Compound, Space group, Case, Functional, E_vac − E_VBM [eV], experimental value
CsSbSe2, P21/c, "(010) surface, ending in half a plane of Se over Sb, Se, Cs, Cs, Se, Sb, 2 Se and Sb, from the bulk band edges", hybrid DFT (HSE06), 5.93, -
F10Se2Sr (40-1), C2/c, "half a layer of F termination above SeF, F, F, half a layer of F, Sr, 2 F, F, F, SeF, SeF, F, F, 2 F and Sr, from the bulk band edges", hybrid DFT (HSE06), 9.00, -
AlH6La (01-12), R-3m, "H termination above 2 H, from the bulk band edges", hybrid DFT (HSE06), 6.49, -
InBF4, Pnma, "(001) surface, ending in F over F and In, from the bulk band edges", hybrid DFT (HSE06), 7.50, -
half-Heusler RhSbTh (100), -, "half a layer of Rh termination above ThSb, from the bulk band edges", r2SCAN+rVV10, 4.03, -
Cu2InBSe4, I-4, "(110) surface, ending in Se over CuB, from the bulk band edges", hybrid DFT (HSE06), 5.82, -
beta-lanthanum disulfide (201), -, "S termination above S and 2 S, from the bulk band edges", DFT (r2SCAN), 4.83, -
vanadium dioxide(A), P4/ncc, "(001) surface plane, VO2 termination above VO2, from the bulk band edges", r2SCAN+U, 5.47, -
RbNaTiO3, C2/c, "(10-1) surface, ending in O over RbNaTiO, from the bulk band edges", DFT (r2SCAN), 5.44, -
HfSe3, P21/m, "(100) surface, ending in Se over Se and Hf, from the bulk band edges", r2SCAN+rVV10, 5.23, -
TiWO4, P2/m, "(100) surface, ending in 2 O over O and TiW2, from the bulk band edges", r2SCAN+U, 5.68, -
Be4SeTe3 (114), P-4m2, "Be4SeTe3 termination above Be4SeTe3, from the bulk band edges", hybrid DFT (HSE06), 5.74, -
chalcopyrite GaInSb2 (110), -, "Sb termination above InGa, from the bulk band edges", r2SCAN+rVV10, 4.67, -
AlCu2GaSe4 (103), I-42m, "half a layer of Cu termination above Se and Ga, from the bulk band edges", DFT (r2SCAN), 4.92, -
YB3O6 (yttrium metaborate), Ibam, "(010) surface plane, B termination above O, from the bulk band edges", hybrid DFT (HSE06), 8.57, -
Ca3Ga2N4 (101), C2/c, "Ga termination above N, from the bulk band edges", DFT (r2SCAN), 3.19, -
BaReH9 (barium nonahydridorhenate), P6_3/mmc, "(11-24) surface plane, half a layer of H termination above H, half a layer of H, half a layer of H and BaReH, from the bulk band edges", hybrid DFT (HSE06), 7.36, -
SSe2Sr3 (10-12), P-3m1, "SSe2Sr3 termination above SSe2Sr3, from the bulk band edges", r2SCAN+rVV10, 4.76, -
BaF6Mn2 (10-10), P-31m, "half a layer of BaF2 termination above Mn, from the bulk band edges", r2SCAN+U, 5.56, -
BiNbO4 (bismuth niobate), C2/c, "(100) surface plane, half a layer of Bi termination above O, from the bulk band edges", DFT (r2SCAN), 4.69, -
tetragonal SrSnO3, I4/mcm, "(110) surface, ending in Sr2O2 over O, from the bulk band edges", hybrid DFT (HSE06), 5.45, "SrSnO3 (Pnma): ionisation energy 7.923 eV (film, 11 nm, in situ UPS)"
Ag2MgSe4Sn (112), I-4, "Se (out of 4 Se) termination above Ag2MgSn, from the bulk band edges", r2SCAN+rVV10, 6.62, -
HfO4Zn2 (100), C2/m, "Zn termination above O, from the bulk band edges", DFT (r2SCAN), 6.34, -
B2S4Sr (01-15), R-3, "half a layer of S termination above 2 S and B, from the bulk band edges", hybrid DFT (HSE06), 7.14, -